Computed values

r²SCAN run on Cu3SbSe3 in R-3, No. 148 finished: computed band gap = 0.88 eV; vs lab value: Cu3SbSe3 (Pnma): optical gap = 0.95 eV (roughly, from a Tauc plot for an indirect gap, at room temperature, by optical absorption, on a powder)
spin-polarised G0W0@r2SCAN run on LiSrLa3MnO8 in Amm2, No. 38 finished: G0W0 quasiparticle energy of the lowest unoccupied d level measured from EC (r2SCAN start) = 0.00 eV
r²SCAN run on Gd5Mo2O12 in C2/m finished: total magnetic moment per atom = 0.32 μB per atom
PBE run on Ba2LaAl3 in P6_3/mmc, No. 194 finished: total magnetic moment per atom = 0.00 μB per atom
r2SCAN+D4 run on IrTe2I in Pca2_1, No. 29 finished: total magnetic moment per atom = 0.00 μB per atom
r²SCAN run on RbKAu5 in R-3m finished: formation energy = -0.27 eV/atom
r2SCAN+U run on AgUVO6 in P21/c finished: formation energy = -2.38 eV/atom
RPBE against the same mixture run on Pt2C2O2Cl3 in Cm, No. 8, compare: mixture finished: RPBE energy relative to the mixture of competing phases = 55 meV per atom
PBE run on Sr2Bi2O2Se3 in C2/m, No. 12 finished: formation energy = -1.52 eV/atom
r²SCAN run on NaNiF3 in Cmcm, No. 63 finished: ρ_calc = 4.20 g cm⁻³, energy relative to competing phases = 15 meV per atom, cohesive energy = 4.23 eV/atom
HSE06 run on BaAgSF in P4/nmm, No. 129 finished: formation energy = -2.19 eV/atom
HSE06 run on BaLaCuGaO5 in Cc, No. 9 finished: computed direct band gap = 3.64 eV
HSEsol run on Cs2AgBiCl6 in P4/mmm finished: formation energy = -1.41 eV/atom
r2SCAN+rVV10 run on PbGe7Te8 in R3m finished: ρ_calc = 6.35 g cm⁻³, cohesive energy = 3.30 eV/atom
r2SCAN+U run on Tl3Mn2As2F13 in C2/m, No. 12 finished: largest site-resolved magnetic moment = 4.20 Bohr magnetons, saturation magnetic polarisation Js = 0.00 T, energy of the lowest non-ferromagnetic order relative to the ferromagnetic state = -18 meV per magnetic atom
r²SCAN run on UFeAl in Cmcm, No. 63 finished: ρ_calc = 10.63 g cm⁻³, energy relative to competing phases = 76 meV per atom, cohesive energy = 4.72 eV/atom, DOS at the Fermi level = 1.00 per eV per atom